Calculated properties

Q: What does r²SCAN give for AgCu7O4 (P2/m, #10)?
A: The calculated lowest direct band-gap energy E_dir is 0.711 eV.

Task: estimate the HSE result for Sn2ScTaO6 (Fm-3m) (at 10 GPa).
Answer: calculated lowest direct band-gap energy E_dir 2.712 eV

Q: What does HSE06@PBE give for PtBrCl (Cc, #9) ((010)-plane biaxial strain: +0.5%)?
A: The calculated lowest direct band-gap energy E_dir is 2.576 eV.

Q: What does GGA-PBEsol give for cubic perovskite barium zirconium oxide (P4mm starting geometry)?
A: The calculated lowest direct band-gap energy E_dir is 3.357 eV.
In the lab, BaZrO3 (Pm-3m) shows a smallest direct gap of 5.3 eV (cubic perovskite, Gamma-Gamma).

Q: What does HSE06@PBE give for a sheet of Sb4Se3Te3 (+3% biaxial strain in its plane)?
A: The calculated lowest direct band-gap energy E_dir is 1.324 eV.

Q: What does GGA-PBEsol give for KBaZrNbO6 (F-43m, #216) ((001)-plane biaxial strain: +0.8%)?
A: The calculated lowest direct band-gap energy E_dir is 2.248 eV.

Q: What does PBE0 give for Al3PAs2 (P3m1, #156) (biaxially strained by +1% in the (0001) plane, cell otherwise fixed)?
A: The calculated lowest direct band-gap energy E_dir is 3.530 eV.

Task: estimate the WC result for K5Cl3Br2 (R-3m) (+2.4% shear strain between [0001] and [11-20]).
Answer: calculated lowest direct band-gap energy E_dir 4.737 eV

Q: What does HSE06@PBE give for GeSiO4 (C2, #5) ((001)-plane biaxial strain: -2.4%)?
A: The calculated lowest direct band-gap energy E_dir is 6.167 eV.

Q: What does HSE06@PBE give for CdMg3S4 (Amm2)?
A: The calculated lowest direct band-gap energy E_dir is 3.576 eV.

Q: What does DFT-LDA give for Zn2SSe (P-4m2, #115) (uniaxial ε_[001] = +2.4%, ε_⊥ = 0)?
A: The calculated lowest direct band-gap energy E_dir is 1.393 eV.

Q: What does r²SCAN give for MgZn3O4 (Amm2)?
A: The calculated lowest direct band-gap energy E_dir is 1.758 eV.
When MgZn3O4 (alloy, P63mc) is measured, the band gap is 3.83 eV (film, optical absorption).

Task: estimate the DFT-LDA result for wurtzite cadmium(II) selenide.
Answer: calculated lowest direct band-gap energy E_dir 0.474 eV
As measured, it has a band gap of 1.7 eV (hexagonal).

Q: What does DFT-LDA give for InAlPSb (R3m, #160) ((0001)-plane biaxial strain: +2%) (remark: doubtful: the gap is so narrow that the bands may be crossed or inverted)?
A: The calculated lowest direct band-gap energy E_dir is 0.068 eV.

Q: What does DFT-LDA give for Ca2HfSnO6 (Fm-3m, #225)?
A: The calculated lowest direct band-gap energy E_dir is 3.387 eV.

Q: What does HSE06@PBE give for Zn3S2Se (Cc) (-2.4% uniaxial strain along [100])?
A: The calculated lowest direct band-gap energy E_dir is 3.161 eV.

Task: estimate the GGA-PBE result for In2GaAlO6 (P-6m2, #187).
Answer: calculated lowest direct band-gap energy E_dir 1.944 eV

Task: estimate the GGA-PBE result for ZrSi2O6 (C222, #21) (P = 2 GPa).
Answer: calculated lowest direct band-gap energy E_dir 5.430 eV

Task: estimate the HSE06@PBE result for MgLa2S4 (Fd-3m, #227) (P = 3 GPa).
Answer: calculated lowest direct band-gap energy E_dir 2.567 eV

Task: estimate the revPBE result for CdZn5S6 (P3m1, #156).
Answer: calculated lowest direct band-gap energy E_dir 1.571 eV

Task: estimate the mBJ result for Pb2ZrTiO6 (lead zirconate titanate 50/50) (Imm2, #44).
Answer: calculated lowest direct band-gap energy E_dir 3.424 eV

Q: What does LDA+U give for AgSbTi2O6 (R3, #146) ((0001)-plane biaxial strain: -2.25%) (remark: doubtful: it relaxed to a cell whose proportions differ from the given one's by over 8%)?
A: The calculated lowest direct band-gap energy E_dir is 2.191 eV.

Q: What does GFN1-xTB (tight binding) give for GeSi11 (Pmm2, #25) (uniaxial ε_[010] = +3%, ε_⊥ = 0)?
A: The calculated lowest direct band-gap energy E_dir is 0.388 eV.

Q: What does r²SCAN give for MgO (F-43m)?
A: The calculated lowest direct band-gap energy E_dir is 4.348 eV.
Experimentally, MgO (Fm-3m) has a band gap of 7.8 eV.